As measured, ZnS (F-43m) has a band gap of 3.54 eV (zincblende, 300 K, direct).
Task: estimate the HSE06@PBE result for zinc-blende ZnS [F-43m].
Answer: calculated bandgap energy 3.42 eV

Q: What does GGA-PBEsol give for CdHgS2 [P3m1] (at 4 GPa) (remark: without LO-TO splitting)?
A: The highest optical phonon frequency at Γ is 317 cm⁻¹.

Task: estimate the PET-MAD-S 1.6 (machine-learned potential) result for CaBe2Sb2 [P-3m1] (remark: doubtful: the cell is unstable against strain in DFT).
Answer: C11 110.8 GPa, C12 30.29 GPa, C13 34.70 GPa, C33 93.48 GPa and C44 -35.30 GPa

Measurements on KCl (Fm-3m) find a shear modulus of 9.59 GPa (rock salt, single crystal, 298 K, Hill average of single-crystal elastic constants, ultrasonic pulse), a Young's modulus of 24 GPa (298 K, forged single crystal), a C11 of 40.3 GPa (300 K), a C12 of 7.11 GPa (NaCl type, single crystal, 298 K, adiabatic) and a C44 of 6.2 GPa (rock-salt, single crystal, 293 K).
Task: estimate the GGA-PBEsol result for B1 muriate of potash.
Answer: G_H 10.02 GPa, Hill-averaged Young's modulus 25.49 GPa, C11 43.55 GPa, C12 6.17 GPa and C44 6.42 GPa

Task: estimate the GGA-PBE result for Sc4SN3 [Pm-3m].
Answer: longitudinal sound velocity v_l (polycrystalline) 8.988 km s⁻¹, S-wave velocity of the polycrystalline material 5.510 km s⁻¹ and θ_D from elastic constants 769.5 K

Task: estimate the LDA result for D022 titanium trialuminide (biaxial ε_∥ = +1.5%, (001) plane) (remark: without LO-TO splitting).
Answer: highest optical phonon frequency at Γ 333 cm⁻¹

Q: What does GGA-PBEsol give for TiSiC2 [P3m1]?
A: The frequency of the lowest Γ-point optical mode (negative values denote imaginary frequencies) is 200.3 cm⁻¹.

Q: What does GGA-PBEsol give for WMo2 [P-3m1]?
A: The ρ_0λ within the basal plane is 6.902 10⁻¹⁶ Ω m² and the out-of-plane (c-axis) ρλ product is 6.504 10⁻¹⁶ Ω m².

Q: What does PBE0@PBE give for LiBeSb [P4/nmm]?
A: The calculated bandgap energy is 1.72 eV.

Q: What does PET-OMat-S+D3(BJ) (machine-learned potential) give for Zn2STe [P3m1] (at 0.5 GPa)?
A: The volume per atom is 23.5 Å^3/atom.

Task: estimate the r²SCAN result for alpha-NiS [P63/mmc] (at 15 GPa).
Answer: room-temperature resistivity 32.1 uOhm cm

In experiments on unstrained Ta (Im-3m), the volume is 18.06 Å³/atom (diffraction).
Q: What does r²SCAN give for Ta [Im-3m] (+0.75% biaxial strain in the (001) plane)?
A: The volume per atom is 18.1 Å^3/atom.

Task: estimate the GGA-PBEsol result for Pb2SnS2Se [I4/mmm].
Answer: a-axis lattice constant 4.178 Å, unit-cell edge length c 17.75 Å, volumetric mass density 7.248 g/cc, average distance from each atom to its closest neighbor 2.921 Å, d_min(S–first shell) 2.886 Å and largest S–ligand distance in the first coordination shell 2.970 Å

Experiment gives SiC (F-43m) a = 4.359 Å (3C, 300 K) and a density of 3.22 g/cm³ (β, face-centered cubic, X-ray density).
Task: estimate the GGA-PBEsol result for 3C-SiC [F-43m].
Answer: a-axis lattice constant 4.357 Å, volumetric mass density 3.221 g/cc, average distance from each atom to its closest neighbor 1.886 Å, d_min(C–first shell) 1.886 Å and largest C–ligand distance in the first coordination shell 1.886 Å

Task: estimate the HSE06@PBE result for otavite (CdCO3) [R-3c].
Answer: calculated lowest direct bandgap 5.493 eV

Q: What does vdW-DF-cx give for fluorite-type lutetium dihydride (biaxial ε_∥ = +1.5%, (001) plane)?
A: The near-Fermi-level density of states (DOS, window half-width ≈ 0.2 eV) is 0.194 states/eV per atom, the average electron speed at the Fermi level is 7.178 10⁵ m/s, the energy difference ΔE with respect to the unstrained lattice is 2.343 meV/atom and the average in-plane stress (tensile positive) is 2.379 GPa.